DFT results

crystal & symmetry & system & experiment & method & remark & highest Γ-point phonon frequency [cm-1] \\
\hline
Cs2MgS2O6 & R-3m & - & - & PBEsol & without LO-TO splitting & 929 \\
NiAs-type NiSb & - & +2% axial strain along [0001] at fixed cross-section & - & LDA & without LO-TO splitting & 241 \\
cubic CdTe & - & -4.5% axial strain along [111] at fixed cross-section & unstrained CdTe (F-43m): highest zone-centre phonon = 141 cm⁻¹ (Raman scattering) & PET-MAD-S 1.6 (machine-learned potential) & without LO-TO splitting & 146 \\
Ni8GeSi7 & Pm & - & - & SevenNet-0 (machine-learned potential) & without LO-TO splitting & 360 \\
antifluorite Li₂S & - & - & highest zone-centre phonon = 373 cm⁻¹ (powder, Raman spectroscopy) & PBE+D3 & without LO-TO splitting & 396 \\
rock salt ScS & - & (001)-plane biaxial strain: +1% & - & PBEsol & without LO-TO splitting & 332 \\
SnFCl & P4/nmm & - & - & PBE & without LO-TO splitting & 275 \\
AlInAs₂ & P3̄m1, trigonal & keeping the GaAlAs₂ lattice & - & MACE-MPA-0 (machine-learned potential) & without LO-TO splitting & 275 \\
Pb₂SnSi₃Ge₆ & P31m, trigonal & (0001)-plane biaxial strain: -2.4% & - & LDA & without LO-TO splitting & 372 \\
α-Sn & Fd3̄m, cubic & - & Sn (diamond cubic (alpha-Sn), Fd-3m): highest zone-centre phonon = 198 cm⁻¹ (film, 300 K, Raman spectroscopy) & SevenNet-l3i5 (machine-learned potential) & without LO-TO splitting & 153 \\
PtSnS₄ & C2/m, monoclinic & - & - & PBE+D3(BJ) & without LO-TO splitting & 330 \\
Hg₃CdSTe₃ & Pmm2, orthorhombic & - & - & PET-MAD-S 1.6 (machine-learned potential) & without LO-TO splitting & 228 \\